{"formula": "P", "sg": "R-3m", "case": "at 2 GPa", "xc": "SCAN+rVV10", "electron effective mass m* [m₀]": 0.33, "measured": "P (black phosphorus, Cmce) at ambient pressure: electron mass = 0.38 m_e (single crystal, cyclotron mass, field perpendicular to ab plane, 10.4 meV, cyclotron resonance)"}
{"formula": "Zn4Zr3Si2", "sg": "P-62m", "xc": "DFT-PBEsol", "DOS within ~0.2 eV of EF [states/eV per atom]": 0.690, "Voigt–Reuss–Hill shear modulus [GPa]": 48.68, "Hill Young's modulus EH [GPa]": 129.8, "elastic tensor component C11 [GPa]": 158.5, "elastic tensor component C12 [GPa]": 104.5, "elastic tensor component C13 [GPa]": 116.2}
{"formula": "CoMnTi2Sb2", "sg": "R3m", "xc": "BEEF-vdW", "net magnetic moment μ [μ_B/atom]": 0.32}
{"formula": "SnCl2F", "sg": "I4/mmm", "case": "at 6 GPa", "xc": "MVS", "electron effective mass m* [m₀]": 0.26}
{"formula": "GeZnO2", "sg": "P4mm", "xc": "r2SCAN+rVV10", "mean atomic volume [Å³/atom]": 14.4}
{"formula": "AlPTe2Se2", "sg": "P1", "xc": "r2SCAN+D3(BJ)", "remark": "doubtful", "hole effective mass (harmonic mean over directions) [m₀]": 0.635}
{"formula": "Al3NiCuPt3", "sg": "I4mm", "case": "-1% biaxial strain in the (100) plane", "xc": "DFT-PBEsol", "computed electronic band gap [eV]": 0.00}
{"formula": "Ruddlesden–Popper Ti2Sr3O7", "case": "+1.5% biaxial strain in the (100) plane", "xc": "DD-RSH-CAM", "computed electronic band gap [eV]": 4.59, "measured": "unstrained Ti2Sr3O7 (I4/mmm): band gap = 3.22 eV (powder, photoelectrochemical photocurrent spectrum)"}
{"formula": "Co5FeGe3", "sg": "P6_3/mcm", "xc": "DFT-PBEsol", "unit cell dimension a [angstrom]": 6.898, "lattice parameter c [angstrom]": 4.966, "mass per unit volume [g/cm3]": 9.225, "mean nearest-neighbour distance [angstrom]": 2.351}
{"formula": "B2S2O9", "sg": "C2", "case": "+1.5% biaxial strain in the (001) plane, other dimensions held", "xc": "r2SCAN+D3(BJ)", "hole effective mass (harmonic mean over directions) [m₀]": 2.630, "strain energy [meV/atom]": 2.015, "average in-plane stress (tensile positive) [GPa]": 2.790}
{"formula": "Nb7Si", "sg": "I4/mmm", "xc": "DFT (LDA)", "mean atomic volume [Å³/atom]": 16.5}
{"formula": "Al2AuSrGe", "sg": "I4mm", "case": "at 1.5 GPa", "xc": "DFT-PBEsol", "DOS within ~0.2 eV of EF [states/eV per atom]": 0.247}